First-principles data

With HSE06@PBE, we obtain for orthorhombic Ag5PS4Cl2 (space group Amm2) a calculated band gap of 2.49 eV. When Ag5PS4Cl2 (Amm2) is measured, the optical gap is 2.71 eV (at room temperature, by diffuse reflectance).